Relaxed structures from a DFT study of vanadium (V, which isn't a vacancy) on Pb's site in Pb2ZrTiO6 (R3m)

They can include metastable forms and reference structures, such as a clean host or a free molecule. Learned potentials proposed many of the starting structures, and made any amorphous part.

A periodic cell (O36Pb11Ti6VZr6, charge -1, net moment 4 μB), relaxed in HSE06 with forces of up to 0.16 eV/Å left:
60
Lattice="5.7339 -6.621 -4.7477 -2.867 8.2762 -4.7477 5.7339 6.621 4.7477" pbc="T T T"
O 4.187 2.385 -7.657
Ti 2.89 1.677 -6.236
O 5.766 -1.64 -5.367
O 4.298 0.836 -5.337
O 2.903 3.283 -5.299
O 1.44 5.743 -5.304
O 7.053 5.741 -5.26
O 4.269 5.805 -5.339
Pb 5.742 3.324 -4.751
Pb 0.079 3.322 -4.741
V -2.013 7.747 -4.38
Zr 5.704 0.026 -3.919
Zr 8.606 4.925 -3.87
Zr 2.917 4.977 -3.888
O 4.238 -0.893 -2.94
O 7.198 -0.894 -2.91
O 5.79 1.74 -2.887
O 7.102 4.044 -2.868
O 1.366 4.123 -2.894
O 4.408 4.068 -2.884
O 2.827 6.712 -2.87
O 8.483 6.697 -2.867
O 1.488 9.042 -2.881
O 4.192 9.049 -2.929
O 7.156 9.015 -2.736
Pb 5.931 6.711 -2.454
Pb 5.845 -3.194 -2.431
Pb 2.702 1.629 -2.414
Pb 8.447 1.667 -2.405
Pb 0.254 6.55 -2.441
Ti 2.931 -1.68 -1.572
Ti 8.678 -1.66 -1.486
Ti -0.027 3.295 -1.476
Ti 5.688 3.324 -1.485
Ti 2.93 8.295 -1.512
O 8.494 -0.01 -0.583
O 2.62 0.102 -0.563
O 7.12 2.451 -0.592
O 10.018 2.531 -0.554
O 1.446 2.613 -0.571
O 5.746 4.949 -0.561
O 1.482 7.458 -0.584
O 4.322 7.499 -0.566
O 2.906 9.948 -0.61
O 4.304 2.485 -0.549
O 7.198 7.422 -0.538
O 4.147 12.588 -0.475
Pb 5.837 0.055 -0.031
Pb 2.774 4.929 -0.004
Pb 8.556 4.985 -0.024
Zr 8.723 1.606 0.855
Zr 2.89 1.66 0.869
Zr 5.687 6.615 0.878
O 7.218 5.731 1.82
O 4.392 10.686 1.849
O 8.445 3.339 1.851
O 2.771 3.403 1.88
O 4.2 5.72 1.9
O 5.832 8.375 1.879
Pb 5.936 3.324 2.273

A periodic cell (O36Pb11Ti6VZr6, charge -2, net moment 3 μB), relaxed in HSE06 with forces of up to 0.18 eV/Å left:
60
Lattice="5.7339 -6.621 -4.7477 -2.867 8.2762 -4.7477 5.7339 6.621 4.7477" pbc="T T T"
O 4.114 2.56 -7.586
Ti 2.929 1.673 -6.338
O 4.251 5.775 -5.367
O 5.768 -1.687 -5.309
O 4.272 0.834 -5.341
O 1.402 5.774 -5.289
O 2.755 3.271 -5.244
O 7.015 5.72 -5.246
Pb 0.286 3.28 -4.874
Pb 5.844 3.366 -4.784
V -1.709 7.597 -4.192
Zr 5.667 0.039 -3.942
Zr 8.659 4.922 -3.878
Zr 2.954 4.955 -3.917
O 4.223 -0.893 -2.935
O 7.166 -0.898 -2.919
O 5.811 1.733 -2.878
O 7.098 4.045 -2.893
O 4.408 4.062 -2.873
O 1.368 4.163 -2.898
O 2.847 6.729 -2.892
O 1.449 9.043 -2.86
O 4.141 9.12 -2.92
O 8.473 6.697 -2.833
O 7.058 9 -2.674
Pb 5.838 -3.114 -2.487
Pb 0.319 6.456 -2.502
Pb 8.387 1.641 -2.44
Pb 2.694 1.655 -2.418
Pb 5.941 6.729 -2.44
Ti 2.883 -1.675 -1.565
Ti 8.692 -1.659 -1.496
Ti -0.059 3.281 -1.494
Ti 5.69 3.337 -1.483
Ti 2.913 8.283 -1.496
O 8.447 -0.016 -0.569
O 2.71 0.119 -0.575
O 7.146 2.469 -0.602
O 1.492 2.636 -0.595
O 4.32 7.499 -0.577
O 2.827 9.933 -0.581
O 4.133 12.467 -0.562
O 4.33 2.493 -0.536
O 10.052 2.476 -0.542
O 5.754 4.945 -0.548
O 7.157 7.39 -0.524
O 1.502 7.464 -0.54
Pb 5.799 0.046 -0.019
Pb 2.734 4.916 -0.024
Pb 8.521 5.053 -0.044
Zr 8.705 1.622 0.832
Zr 2.865 1.661 0.863
Zr 5.681 6.631 0.893
O 8.448 3.342 1.848
O 7.22 5.737 1.824
O 2.779 3.443 1.862
O 4.172 5.765 1.921
O 5.858 8.386 1.881
O 4.38 10.71 1.928
Pb 5.952 3.253 2.248

A periodic cell (O36Pb11Ti6VZr6, charge -3, net moment 2 μB), relaxed in HSE06 with forces of up to 0.12 eV/Å left:
60
Lattice="5.7339 -6.621 -4.7477 -2.867 8.2762 -4.7477 5.7339 6.621 4.7477" pbc="T T T"
O 4.096 2.572 -7.599
Ti 2.891 1.7 -6.322
O 4.217 5.816 -5.354
O 4.224 0.864 -5.325
O 7 5.689 -5.295
O 1.421 5.751 -5.313
O 2.762 3.271 -5.216
O 5.739 -1.992 -4.985
Pb 0.276 3.199 -4.869
Pb 5.815 3.397 -4.756
V -1.613 7.591 -4.184
Zr 5.68 0.021 -4.029
Zr 8.721 4.944 -3.867
Zr 2.895 4.981 -3.889
O 7.138 4.048 -2.954
O 4.145 9.14 -2.965
O 4.236 -0.844 -2.939
O 7.208 -0.777 -2.928
O 5.754 1.744 -2.879
O 4.42 4.124 -2.869
O 2.795 6.766 -2.859
O 8.457 6.751 -2.887
O 1.359 4.189 -2.84
O 1.45 9.118 -2.76
O 7.06 9.068 -2.665
Pb 8.303 1.545 -2.555
Pb 5.815 -3.179 -2.516
Pb 2.666 1.54 -2.483
Pb 0.192 6.492 -2.406
Pb 5.939 6.676 -2.449
Ti 2.919 -1.674 -1.561
Ti 8.677 -1.673 -1.518
Ti 5.672 3.291 -1.495
Ti 2.915 8.326 -1.462
Ti -0.068 3.22 -1.449
O 2.765 0.128 -0.59
O 10.056 2.339 -0.585
O 1.533 2.544 -0.644
O 7.143 2.468 -0.638
O 5.818 4.964 -0.592
O 7.144 7.449 -0.557
O 4.373 7.509 -0.611
O 3.034 10.038 -0.614
O 4.102 12.535 -0.609
O 8.42 -0.064 -0.543
O 4.347 2.538 -0.49
O 1.644 7.761 -0.302
Pb 2.598 4.82 -0.129
Pb 5.848 -0.021 -0.032
Pb 8.516 4.964 -0.03
Zr 8.7 1.587 0.795
Zr 2.884 1.637 0.873
Zr 5.643 6.585 0.859
O 8.459 3.377 1.776
O 2.667 3.463 1.819
O 7.259 5.808 1.796
O 5.86 8.366 1.823
O 4.194 5.736 1.933
O 4.407 10.794 2.032
Pb 5.942 3.231 2.261

A periodic cell (O36Pb11Ti6VZr6, charge -1, net moment 4 μB), relaxed in HSE06 with forces of up to 0.18 eV/Å left:
60
Lattice="5.7339 -6.621 -4.7477 -2.867 8.2762 -4.7477 5.7339 6.621 4.7477" pbc="T T T"
O 3.098 0.204 -7.77
O 1.772 2.443 -7.762
O 4.393 2.488 -7.431
Ti 2.843 1.678 -6.203
O 4.265 5.803 -5.368
O 4.26 0.786 -5.299
O 2.883 3.27 -5.255
O 7.079 5.759 -5.298
O 5.674 -1.623 -5.236
O 1.348 5.758 -5.241
Pb 5.71 3.365 -4.771
V -2.322 8.511 -4.323
Zr 2.821 4.962 -3.893
Zr 8.577 5.059 -3.949
Zr 5.629 0.009 -3.849
O 7.168 -0.869 -2.882
O 5.714 1.808 -2.907
O 4.481 4.208 -2.936
O 2.973 6.726 -2.885
O 1.611 9.087 -2.862
O 4.301 9.099 -2.881
O 4.182 -0.885 -2.76
O 7.193 4.087 -2.843
O 1.55 3.992 -2.716
Pb 5.94 -3.206 -2.484
Pb 2.579 1.696 -2.415
Pb 8.504 1.799 -2.44
Pb 5.584 6.516 -2.436
Pb -0.173 6.578 -2.431
Ti 8.684 -1.632 -1.519
Ti -0.029 3.298 -1.526
Ti 5.669 3.277 -1.509
Ti 2.819 8.256 -1.487
Ti 2.86 -1.649 -1.448
O 4.295 12.27 -0.684
O 8.485 -0.021 -0.567
O 7.01 2.433 -0.556
O 4.194 2.504 -0.63
O 9.77 2.578 -0.628
O 5.707 4.945 -0.583
O 4.295 7.398 -0.595
O 7.173 7.444 -0.625
O 1.246 2.119 -0.451
O 1.471 7.448 -0.536
O 2.96 9.886 -0.549
O 2.604 -0.148 -0.38
Pb 5.599 9.931 -0.054
Pb 5.957 -0.008 -0.022
Pb 8.61 4.874 -0.018
Pb 2.723 5.072 -0.039
Zr 8.795 1.578 0.837
Zr 2.967 1.68 0.897
Zr 5.698 6.571 0.869
O 2.748 3.442 1.83
O 8.521 3.367 1.821
O 5.728 8.363 1.801
O 4.453 10.848 1.78
O 7.212 5.746 1.884
O 4.155 5.76 1.882
Pb 6.051 3.156 2.181

A periodic cell (O36Pb11Ti6VZr6, charge +3), relaxed in DD-RSH-CAM with forces of up to 0.26 eV/Å left:
60
Lattice="5.7339 -6.621 -4.7477 -2.867 8.2762 -4.7477 5.7339 6.621 4.7477" pbc="T T T"
O 4.251 2.459 -7.388
Ti 2.888 1.718 -6.23
O 1.448 5.839 -5.365
O 4.134 0.804 -5.261
O 2.627 3.301 -5.321
O 4.383 5.858 -5.263
O 5.622 -1.739 -5.191
O 7.25 6.124 -5.226
Pb 0.149 3.282 -4.919
Pb 2.982 -1.576 -4.772
Pb 5.833 3.294 -4.782
V 7.638 7.786 -4.442
Zr 5.749 -0.021 -3.885
Zr 2.931 5.142 -3.948
Zr 8.693 4.881 -3.808
O 7.184 8.982 -3.095
O 8.416 6.81 -3.035
O 5.666 1.798 -2.879
O 1.306 4.242 -2.935
O 1.339 9.038 -2.912
O 4.243 -0.881 -2.843
O 7.284 -0.727 -2.753
Pb 8.841 1.42 -2.762
O 4.214 4.089 -2.82
O 6.975 4.241 -2.833
O 2.778 6.767 -2.794
O 4.073 9.191 -2.666
Pb 5.408 -3.229 -2.535
Pb 3.108 1.902 -2.49
Pb 0.028 6.98 -2.517
Pb 5.73 6.406 -2.301
Ti 0.249 3.541 -1.695
Ti 8.463 -1.692 -1.643
Ti 5.825 3.265 -1.505
Ti 2.814 8.289 -1.479
Ti 2.788 -1.563 -1.423
O 4.352 2.459 -0.567
O 7.188 2.51 -0.558
O 1.504 2.667 -0.616
O 7.042 7.465 -0.592
O 1.279 7.553 -0.556
O 4.396 12.262 -0.559
O 2.967 -0.029 -0.471
O 8.887 0.058 -0.494
O 0.157 0.154 -0.538
O 5.607 4.973 -0.531
O 2.617 9.994 -0.476
O 4.085 7.523 -0.415
Pb 3.169 4.995 -0.167
Pb 5.348 0.138 -0.093
Zr 8.289 1.57 0.909
Zr 2.616 1.718 0.869
Zr 5.88 6.683 1.007
O 8.853 3.289 1.704
O 4.209 5.864 1.807
O 7.29 5.614 1.901
O 5.667 8.472 1.903
O 2.952 3.467 1.953
O 4.267 10.659 2.114
Pb 5.662 3.422 2.397

A periodic cell (O36Pb11Ti6VZr6, charge +2, net moment 1 μB), relaxed in DD-RSH-CAM with forces of up to 0.10 eV/Å left:
60
Lattice="5.7339 -6.621 -4.7477 -2.867 8.2762 -4.7477 5.7339 6.621 4.7477" pbc="T T T"
O 3.039 0.162 -7.585
O 4.227 2.379 -7.586
Ti 3.042 1.574 -6.075
O 2.86 3.324 -5.367
O 5.766 -1.568 -5.319
O 4.131 5.866 -5.34
O 6.933 5.692 -5.185
O 4.277 0.903 -5.057
O 1.22 5.879 -5.095
Pb 3.043 8.017 -4.888
Pb 5.845 3.363 -4.748
O 7.777 8.734 -4.303
V -2.22 7.957 -4.249
Zr 8.632 4.949 -3.969
Zr 2.887 4.869 -3.908
Zr 5.602 -0.086 -3.799
O 7.175 -0.974 -2.952
O -1.225 4.251 -2.96
O 4.479 4.081 -2.88
O 4.457 9.129 -2.932
O 7.213 4.053 -2.848
O 1.412 4.201 -2.756
O 2.979 6.701 -2.809
O 1.629 9.122 -2.778
Pb 8.326 1.535 -2.725
O 5.925 1.707 -2.747
Pb 3.179 11.184 -2.652
O 4.213 -0.82 -2.579
Pb 0.12 6.232 -2.616
Pb 6.003 -3.335 -2.516
Pb 2.51 1.409 -2.423
Pb 5.683 6.527 -2.392
Ti 2.877 -1.781 -1.576
Ti 8.69 -1.732 -1.548
Ti 5.652 3.236 -1.511
Ti -0.041 3.281 -1.501
Ti 2.851 8.165 -1.501
O 8.288 0.013 -0.731
O 7.187 7.561 -0.695
O 9.921 2.79 -0.612
O 5.814 4.978 -0.591
O 3.073 9.974 -0.585
O 4.342 2.507 -0.476
O 7.209 2.607 -0.46
O 1.366 2.682 -0.472
O 4.394 7.506 -0.545
O 2.375 0.153 -0.413
O 1.597 7.523 -0.418
O 4.057 12.881 -0.436
Pb 2.566 4.827 -0.166
Pb 8.366 4.772 -0.243
Pb 5.682 9.68 -0.121
Zr 8.721 1.522 0.525
Zr 3.01 1.628 0.915
Zr 5.613 6.492 0.931
O 7.282 5.842 1.801
O 5.818 8.37 1.894
O 2.676 3.33 1.972
O 8.52 3.389 2.035
O 4.165 5.679 1.964

A periodic cell (O36Pb11Ti6VZr6, charge +1, net moment 2 μB), relaxed in DD-RSH-CAM with forces of up to 0.11 eV/Å left:
60
Lattice="5.7339 -6.621 -4.7477 -2.867 8.2762 -4.7477 5.7339 6.621 4.7477" pbc="T T T"
O 3.11 0.071 -7.621
O 4.379 2.315 -7.634
Ti 2.9 1.645 -6.222
O 2.876 3.336 -5.412
O 5.721 -1.626 -5.324
O 4.287 0.872 -5.265
O 4.212 5.874 -5.345
O 7.026 5.81 -5.205
O 1.241 5.869 -5.194
Pb 5.707 3.331 -4.733
V -2.199 7.938 -4.306
Zr 8.599 4.928 -3.92
Zr 2.848 4.976 -3.906
Zr 5.594 0.015 -3.83
O 7.615 8.866 -3.291
O 7.149 -0.899 -2.942
O 5.792 1.768 -2.859
O 1.398 4.068 -2.853
O 4.402 4.115 -2.933
O 7.13 4.074 -2.87
O 2.935 6.714 -2.854
O 4.397 9.034 -2.932
O 1.641 9.118 -2.861
O 4.15 -0.824 -2.721
Pb 6.003 -3.231 -2.491
Pb 2.603 1.697 -2.392
Pb 8.422 1.674 -2.448
Pb 0.021 6.479 -2.406
Pb 5.649 6.586 -2.418
Ti 8.694 -1.654 -1.486
Ti 2.885 -1.64 -1.514
Ti -0.042 3.309 -1.477
Ti 5.692 3.292 -1.499
Ti 2.848 8.242 -1.497
O 7.18 7.502 -0.667
O 8.473 0.051 -0.64
O 4.277 2.492 -0.582
O 7.129 2.542 -0.552
O 9.943 2.605 -0.626
O 5.755 4.967 -0.598
O 4.316 7.451 -0.571
O 3.028 9.977 -0.619
O 2.471 0.052 -0.5
O 1.357 2.557 -0.533
O 1.501 7.489 -0.547
O 4.073 12.776 -0.507
Pb 8.406 4.867 -0.063
Pb 6.004 -0.02 -0.019
Pb 2.697 5.002 -0.015
Pb 5.725 9.846 0.009
Zr 8.862 1.557 0.832
Zr 3.01 1.662 0.893
Zr 5.643 6.576 0.893
O 7.212 5.72 1.769
O 4.451 10.752 1.797
O 2.717 3.379 1.92
O 4.152 5.714 1.895
O 5.79 8.359 1.868
O 8.499 3.353 1.963
Pb 6.048 3.164 2.217

A periodic cell (O36Pb11Ti6VZr6, net moment 3 μB), relaxed in DD-RSH-CAM with forces of up to 0.10 eV/Å left:
60
Lattice="5.7339 -6.621 -4.7477 -2.867 8.2762 -4.7477 5.7339 6.621 4.7477" pbc="T T T"
O 3.935 2.448 -7.742
Ti 2.862 1.693 -6.208
O 7.101 5.64 -5.379
O 5.713 -1.712 -5.311
O 4.215 0.805 -5.349
O 2.785 3.275 -5.255
O 1.434 5.823 -5.344
O 4.31 5.796 -5.29
Pb 5.82 3.382 -4.751
Pb 2.952 -1.496 -4.732
Pb 0.07 3.328 -4.74
V 8.049 8.532 -4.336
Zr 5.84 0.028 -3.853
Zr 2.911 4.984 -3.875
Zr 8.601 5.061 -3.926
O 8.331 6.826 -3.023
O 4.281 -0.863 -2.918
O 5.709 1.757 -2.893
O 7.037 4.129 -2.901
O 1.262 4.176 -2.9
O 2.72 6.724 -2.869
O 1.388 9.082 -2.902
O 4.099 9.072 -2.852
O 7.274 -0.903 -2.801
O 4.326 4.061 -2.826
O 7.024 9.093 -2.713
Pb 5.594 -3.133 -2.411
Pb 3.087 1.687 -2.442
Pb 8.768 1.908 -2.438
Pb 0.171 6.508 -2.402
Pb 5.868 6.704 -2.423
Ti 2.749 -1.665 -1.487
Ti 0.061 3.262 -1.466
Ti 5.765 3.354 -1.485
Ti 2.904 8.259 -1.459
Ti 8.603 -1.582 -1.435
O 2.949 -0.002 -0.588
O 1.526 2.548 -0.646
O 4.379 2.455 -0.583
O 7.231 2.512 -0.611
O 1.401 7.404 -0.594
O 7.154 7.394 -0.553
O 2.742 9.881 -0.55
O 10.212 2.264 -0.478
O 5.706 4.94 -0.527
O 4.248 7.47 -0.524
O 4.354 12.402 -0.492
O 8.859 -0.111 -0.396
Pb 5.495 0.006 0.001
Pb 2.947 4.899 0.035
Zr 2.653 1.557 0.847
Zr 8.448 1.725 0.932
Zr 5.755 6.604 0.932
O 2.93 3.335 1.798
O 8.642 3.452 1.883
O 4.243 5.691 1.909
O 7.289 5.774 1.913
O 5.707 8.395 1.858
O 4.211 10.642 1.957
Pb 5.349 3.154 2.224

A periodic cell (O36Pb11Ti6VZr6, charge -1), relaxed in DD-RSH-CAM with forces of up to 0.16 eV/Å left:
60
Lattice="5.7339 -6.621 -4.7477 -2.867 8.2762 -4.7477 5.7339 6.621 4.7477" pbc="T T T"
O 4.187 2.345 -7.723
Ti 2.876 1.705 -6.286
O 4.332 0.798 -5.388
O 5.74 -1.731 -5.283
O 2.936 3.253 -5.304
O 7.031 5.716 -5.285
O 1.368 5.801 -5.284
O 4.244 5.822 -5.347
Pb 0.009 3.285 -4.734
Pb 5.694 3.376 -4.741
V -1.663 7.573 -4.427
Zr 5.659 0.061 -3.902
Zr 8.575 4.942 -3.889
Zr 2.869 5.021 -3.91
O 8.657 6.742 -2.993
O 4.217 -0.918 -2.904
O 7.136 -0.911 -2.899
O 5.711 1.761 -2.881
O 1.401 4.054 -2.894
O 4.355 4.077 -2.903
O 7.061 4.086 -2.876
O 2.9 6.746 -2.874
O 4.185 9.135 -2.941
O 1.492 9.081 -2.845
O 7.136 9.003 -2.682
Pb 5.789 -3.038 -2.46
Pb 3.068 11.37 -2.514
Pb 8.533 1.597 -2.377
Pb 2.811 1.873 -2.424
Pb 0.122 6.491 -2.406
Pb 5.833 6.709 -2.363
Ti 8.674 -1.677 -1.491
Ti 2.812 -1.617 -1.495
Ti -0.028 3.275 -1.469
Ti 5.73 3.338 -1.481
Ti 2.871 8.243 -1.483
O 8.465 0.002 -0.587
O 2.789 0.089 -0.552
O 4.291 2.539 -0.566
O 7.106 2.474 -0.593
O 10.002 2.487 -0.591
O 1.455 2.574 -0.603
O 7.243 7.362 -0.566
O 4.369 7.499 -0.607
O 2.917 9.919 -0.601
O 4.18 12.435 -0.563
O 5.735 4.964 -0.55
O 1.537 7.45 -0.502
Pb 5.87 0.07 -0.022
Pb 2.756 4.944 0.013
Pb 8.554 5 0.013
Zr 8.758 1.609 0.879
Zr 2.867 1.654 0.877
Zr 5.704 6.596 0.92
O 8.482 3.369 1.842
O 5.737 8.386 1.84
O 2.76 3.433 1.865
O 7.225 5.739 1.876
O 4.131 5.792 1.889
O 4.409 10.756 1.853

A periodic cell (O36Pb11Ti6VZr6, charge -1, net moment 2 μB), relaxed in DD-RSH-CAM with forces of up to 0.13 eV/Å left:
60
Lattice="5.7339 -6.621 -4.7477 -2.867 8.2762 -4.7477 5.7339 6.621 4.7477" pbc="T T T"
O 4.164 2.482 -7.631
Ti 2.882 1.72 -6.263
O 5.749 -1.659 -5.371
O 4.34 0.816 -5.377
O 4.274 5.788 -5.352
O 2.904 3.24 -5.256
O 1.444 5.738 -5.319
O 7.036 5.742 -5.254
Pb 0.04 3.307 -4.726
Pb 5.678 3.377 -4.729
V -1.952 7.733 -4.414
Zr 5.691 0.063 -3.897
Zr 8.59 4.914 -3.893
Zr 2.868 5.012 -3.9
O 4.253 -0.914 -2.949
O 7.173 -0.905 -2.925
O 5.736 1.767 -2.888
O 1.377 4.09 -2.888
O 4.365 4.074 -2.89
O 7.06 4.086 -2.864
O 2.875 6.74 -2.88
O 8.671 6.698 -2.924
O 1.509 9.077 -2.858
O 4.2 9.092 -2.938
O 7.173 8.986 -2.725
Pb 5.828 -3.094 -2.443
Pb 8.526 1.61 -2.377
Pb 2.799 1.79 -2.378
Pb 0.084 6.517 -2.368
Pb 5.843 6.688 -2.372
Ti 2.894 -1.693 -1.58
Ti 8.687 -1.679 -1.487
Ti -0.02 3.276 -1.488
Ti 5.727 3.325 -1.486
Ti 2.883 8.255 -1.506
O 8.487 0.001 -0.601
O 4.285 2.484 -0.577
O 7.111 2.458 -0.605
O 10.019 2.498 -0.588
O 1.449 2.603 -0.586
O 5.728 4.948 -0.555
O 1.496 7.422 -0.587
O 7.217 7.379 -0.572
O 4.336 7.483 -0.599
O 2.909 9.913 -0.598
O 4.108 12.485 -0.573
O 2.65 0.059 -0.47
Pb 5.829 0.071 0.003
Pb 2.797 4.96 0.021
Pb 8.557 5.004 -0.019
Zr 8.752 1.579 0.864
Zr 2.88 1.663 0.908
Zr 5.715 6.607 0.898
O 8.474 3.332 1.806
O 7.237 5.735 1.828
O 4.403 10.708 1.841
O 2.809 3.449 1.87
O 4.175 5.78 1.904
O 5.78 8.382 1.863
Pb 5.974 3.193 2.278

A periodic cell (O36Pb11Ti6VZr6, charge -2, net moment 3 μB), relaxed in DD-RSH-CAM with forces of up to 0.15 eV/Å left:
60
Lattice="5.7339 -6.621 -4.7477 -2.867 8.2762 -4.7477 5.7339 6.621 4.7477" pbc="T T T"
O 4.119 2.524 -7.579
Ti 2.919 1.692 -6.297
O 4.259 5.775 -5.37
O 5.751 -1.709 -5.302
O 4.263 0.839 -5.341
O 2.774 3.266 -5.254
O 7.016 5.727 -5.259
O 1.428 5.757 -5.299
Pb 0.27 3.281 -4.83
Pb 5.848 3.365 -4.758
V -1.731 7.602 -4.236
Zr 5.671 0.05 -3.952
Zr 8.661 4.928 -3.866
Zr 2.962 4.971 -3.904
O 4.232 -0.884 -2.953
O 7.162 -0.896 -2.934
O 5.799 1.74 -2.888
O 7.105 4.044 -2.899
O 1.375 4.15 -2.914
O 4.423 4.075 -2.879
O 2.849 6.737 -2.893
O 1.456 9.048 -2.876
O 4.15 9.116 -2.922
O 8.483 6.705 -2.835
O 7.079 9.006 -2.684
Pb 5.835 -3.111 -2.461
Pb 0.301 6.46 -2.505
Pb 2.688 1.646 -2.378
Pb 8.378 1.628 -2.426
Pb 5.964 6.739 -2.427
Ti 2.9 -1.681 -1.576
Ti 8.69 -1.663 -1.496
Ti -0.069 3.278 -1.487
Ti 5.681 3.336 -1.483
Ti 2.916 8.285 -1.485
O 8.458 -0.021 -0.585
O 2.709 0.136 -0.574
O 7.128 2.457 -0.618
O 10.031 2.476 -0.56
O 1.471 2.626 -0.596
O 5.768 4.942 -0.56
O 4.316 7.496 -0.583
O 2.842 9.94 -0.589
O 4.128 12.451 -0.57
O 4.312 2.509 -0.542
O 7.16 7.413 -0.533
O 1.511 7.492 -0.542
Pb 5.796 0.06 0.012
Pb 2.722 4.915 -0.01
Pb 8.526 5.03 -0.031
Zr 8.715 1.604 0.839
Zr 2.856 1.661 0.878
Zr 5.667 6.626 0.889
O 8.45 3.343 1.817
O 7.222 5.745 1.811
O 2.765 3.442 1.855
O 4.172 5.745 1.915
O 5.842 8.376 1.877
O 4.395 10.718 1.917
Pb 5.961 3.251 2.287

A periodic cell (O36Pb11Ti6VZr6, charge -3, net moment 2 μB), relaxed in DD-RSH-CAM with forces of up to 0.11 eV/Å left:
60
Lattice="5.7339 -6.621 -4.7477 -2.867 8.2762 -4.7477 5.7339 6.621 4.7477" pbc="T T T"
O 4.151 2.625 -7.654
Pb 3.012 4.891 -7.147
Ti 2.923 1.642 -6.342
O 4.335 0.789 -5.363
O 4.244 5.823 -5.364
O 5.835 -1.698 -5.267
O 2.784 3.413 -5.281
O 6.996 5.691 -5.271
O 1.39 5.83 -5.221
Pb 0.34 3.197 -4.858
Pb 5.829 3.363 -4.75
Pb 2.934 8.288 -4.723
V -1.764 7.63 -4.232
Zr 5.631 0.015 -3.938
Zr 8.683 4.895 -3.878
Zr 2.945 4.987 -3.88
O 4.198 -0.855 -2.926
O 7.25 -0.758 -2.939
O 5.818 1.743 -2.893
O 7.111 4.036 -2.923
O 1.409 4.11 -2.901
O 4.447 4.098 -2.883
O 8.41 6.65 -2.891
O 2.895 6.77 -2.872
O 1.471 9.06 -2.894
O 4.165 9.137 -2.925
O 7.087 9.049 -2.703
Pb 8.287 1.52 -2.485
Pb 0.215 6.464 -2.499
Pb 2.632 1.577 -2.418
Pb 6.008 6.71 -2.435
Ti 2.911 -1.687 -1.554
Ti 8.687 -1.671 -1.504
Ti -0.065 3.266 -1.489
Ti 5.684 3.332 -1.491
Ti 2.905 8.256 -1.479
O 8.484 -0.012 -0.571
O 2.697 0.145 -0.586
O 4.342 2.525 -0.551
O 7.147 2.468 -0.628
O 1.497 2.636 -0.616
O 5.809 4.95 -0.562
O 2.85 9.947 -0.604
O 4.107 12.471 -0.59
O 10.069 2.522 -0.509
O 1.503 7.513 -0.546
O 4.276 7.491 -0.529
O 7.059 7.475 -0.491
Pb 2.628 4.918 -0.044
Pb 8.498 4.971 0.006
Zr 8.701 1.607 0.816
Zr 2.883 1.678 0.849
Zr 5.644 6.608 0.888
O 8.437 3.369 1.812
O 2.721 3.467 1.846
O 7.232 5.785 1.815
O 5.831 8.371 1.918
O 4.204 5.719 1.956
O 4.432 10.781 1.959
Pb 5.945 3.214 2.299

A periodic cell (O36Pb11Ti6VZr6, charge -1, net moment 2 μB), relaxed in DD-RSH-CAM with forces of up to 0.12 eV/Å left:
60
Lattice="5.7339 -6.621 -4.7477 -2.867 8.2762 -4.7477 5.7339 6.621 4.7477" pbc="T T T"
O 3.101 0.195 -7.771
O 1.776 2.437 -7.753
O 4.404 2.478 -7.44
Ti 2.85 1.681 -6.206
O 4.279 5.807 -5.367
O 5.699 -1.633 -5.259
O 4.269 0.786 -5.312
O 2.901 3.279 -5.28
O 1.365 5.767 -5.265
O 7.092 5.792 -5.306
Pb 5.713 3.366 -4.739
Pb 3.09 8.274 -4.745
V -2.32 8.509 -4.334
Zr 8.572 5.066 -3.955
Zr 2.818 4.963 -3.894
Zr 5.622 0.013 -3.845
O 7.158 -0.88 -2.896
O 5.698 1.802 -2.906
O 7.163 4.095 -2.882
O 4.458 4.192 -2.931
O 2.979 6.717 -2.885
O 1.612 9.07 -2.864
O 4.295 9.091 -2.905
O 4.172 -0.904 -2.795
O 1.525 3.987 -2.768
Pb 5.95 -3.215 -2.452
Pb 2.564 1.709 -2.375
Pb 8.485 1.806 -2.417
Pb 5.589 6.517 -2.403
Pb -0.184 6.596 -2.412
Ti 8.683 -1.631 -1.514
Ti -0.044 3.324 -1.526
Ti 5.655 3.281 -1.512
Ti 2.811 8.251 -1.495
Ti 2.868 -1.648 -1.45
O 4.309 12.279 -0.682
O 8.487 -0.018 -0.577
O 4.208 2.507 -0.618
O 7.018 2.455 -0.589
O 9.785 2.536 -0.628
O 5.703 4.955 -0.595
O 4.297 7.411 -0.601
O 7.185 7.453 -0.621
O 2.959 9.889 -0.584
O 1.476 7.449 -0.54
O 2.619 -0.149 -0.407
O 1.289 2.134 -0.441
Pb 8.582 4.872 0.019
Pb 2.736 5.091 0.005
Pb 5.589 9.93 -0.021
Zr 8.808 1.562 0.848
Zr 2.97 1.687 0.917
Zr 5.691 6.578 0.875
O 2.762 3.441 1.846
O 8.514 3.352 1.815
O 5.725 8.359 1.82
O 4.41 10.821 1.768
O 7.2 5.732 1.872
O 4.145 5.769 1.871
Pb 6.063 3.139 2.207
